According to r²SCAN, Cr3Si4(110) surface (space group I4/mmm) (NM calculation) has a work function of 4.45 eV.

At the r²SCAN level, NiPd5 (space group P4/mmm) shows a magnetic moment of 0.45 μB per atom.

At the r²SCAN+rVV10 level, Bi2In3O4F7 (space group P2/c) shows a computed band gap of 2.75 eV.

At the r²SCAN, against HSE06's band edges level, Ni on Cu's site in Cu3PS4 (space group Pmn21) shows a defect's donor level, below the conduction-band bottom of 1.63 eV, a defect's deepest level, from the nearer band edge of 0.72 eV, a defect's acceptor level, above the valence-band top of 1.52 eV, a defect's classical barrier to capture of 3.01 eV and a peak energy of the acceptor's emission of 1.37 eV.

According to r²SCAN, NbNi8 (space group I4/mmm) has a bulk modulus of 223 GPa.

According to r²SCAN, Cu4GeS4 (space group P21/c) has a shear modulus of 27 GPa and a Young's modulus of 72 GPa.

At the r²SCAN level, Co4Ni5Al (space group Cmmm) shows a density of 8.54 g/cm³, an energy above competing phases of 28 meV/atom, a cohesive energy of 4.73 eV/atom and a states at Fermi level of 0.67 per eV per atom.

At the r²SCAN level, Hf26N35 (space group C2/m) shows a shear modulus of 113 GPa and a Young's modulus of 283 GPa.

At the a learned potential, on slabs that it relaxed and DFT didn't level, hexagonal perovskite barium nickelate shows a mean surface energy of the equilibrium shape, from slabs that a learned potential relaxed and DFT didn't of 1.04 J/m², a share of the equilibrium shape on its main form of face, from slabs that a learned potential relaxed and DFT didn't of 67 %, a flatness of the equilibrium shape, from slabs that a learned potential relaxed and DFT didn't of 1, an elongation of the equilibrium shape, from slabs that a learned potential relaxed and DFT didn't of 2.11 and a sphericity of the equilibrium shape, from slabs that a learned potential relaxed and DFT didn't of 0.87.

At the r²SCAN level, AlRhO3(0001) surface (space group P63/mmc) shows a surface energy of 2.07 J/m².

At the r²SCAN level, Mn2Co5Si12 (space group I4/mmm) shows a volume of 12.3 Å³ per atom.

At the r²SCAN+rVV10 level, Cs2Cu3O2Br (space group P-3m1) shows a bulk modulus of 20 GPa.

At the r²SCAN level, ScTa2O6 (space group P321) shows a formation energy of -3.18 eV per atom.

At the vdW-DF3-opt2 level, ordered MoSe0.5S1.5 (space group P3m1) shows a volume of 18.4 Å³ per atom.

At the r²SCAN+rVV10 level, CdGeN2 (space group I-42d) shows a volume of 13.0 Å³ per atom.

At the G0W0 from r²SCAN (with r²SCAN's spin-orbit coupling added) level, ordered Zn2In0.5Al0.5AsSe2 (space group C2) shows a computed least direct gap by G0W0 with spin-orbit coupling of 2.12 eV and a computed excess of the least direct gap over the band gap by G0W0 with spin-orbit coupling of 0.00 eV.

According to r²SCAN+U, GaMoO3 (space group R-3) has a volume of 10.8 Å³ per atom.

At the r²SCAN level, Hf9ZrInGa3C6Sb (space group P3m1) shows a formation energy of -0.83 eV per atom.

At the HSE06 level, DyIn3O6 (space group I212121) (remark: 4f levels left out) shows a computed least direct gap of 3.16 eV and a computed band gap with spin-orbit coupling of 3.14 eV.

At the r²SCAN+D4 level, GaSe2 (space group P-1) shows a formation energy of -0.49 eV per atom.

At the r²SCAN+rVV10 level, Ni3In (space group P63/mmc) (NM calculation) shows a formation energy of -0.06 eV per atom. Experimentally, Ni3In (P63/mmc) has a formation enthalpy of -47.1 kJ/mol (at 298 K).

At the r²SCAN level, Ba7GdAlZrTi6O24 (space group R3m) (remark: the magnetic order is undecided) shows a magnetic moment of 0.17 μB per atom.

According to r²SCAN, KNb5O8 (space group P4/m) has a volume of 12.8 Å³ per atom.

At the r²SCAN level, Ba3Hf3O6(BO3)2 (space group P-62m) shows a hole self-trapping energy of 0.92 eV and a depth of the self-trapped hole's level of 2.36 eV.

At the r²SCAN+U+rVV10 level, NaNi2CoO4 (space group P21/m) shows a computed band gap of 2.47 eV.

At the DD-r²SCANH with spin-orbit coupling level, InSiAsO6 (space group P312) shows a computed band gap of 6.10 eV.

At the r²SCAN level, the (110) surface of CuNbO3 (space group C2/m) (remark: on (110), next to Cu and O) shows a barrier to splitting gaseous H2 in r2SCAN of 0.82 eV, a barrier to splitting adsorbed H2 in r2SCAN of 0.89 eV, a transition-state energy for splitting H2 in r2SCAN of 0.82 eV and an energy of H2's fragments side by side in r2SCAN of 0.67 eV.

According to r²SCAN, the (120) surface of beta-Zn3(PO4)2 (space group P21/c) has a surface energy of 0.65 J/m².

At the r²SCAN level, ordered Ta1.5Nb0.5Ni (space group Cmmm) shows a root-mean-square Fermi velocity of 2.86 10⁵ m/s, a plasma frequency along a of 4.00 eV, a plasma frequency along b of 3.16 eV and a plasma frequency along c of 3.42 eV.

According to the study of a defect in DD-RSH-CAM (with r²SCAN+rVV10's lattice and size correction), interstitial H in Bi3InS6 (space group R3m) has a formation energy of interstitial H⁺ at the valence-band top, from H2 gas, by DD-RSH-CAM of -0.10 eV.

According to r²SCAN, InGaZrSn4O13(101) surface (space group C2/m) has a surface energy of 1.17 J/m².

According to r²SCAN, NaLiRh5CuAu4In20 (space group Cm) has a density of 8.94 g/cm³, an energy above competing phases of 72 meV/atom, a cohesive energy of 3.29 eV/atom and a states at Fermi level of 0.37 per eV per atom.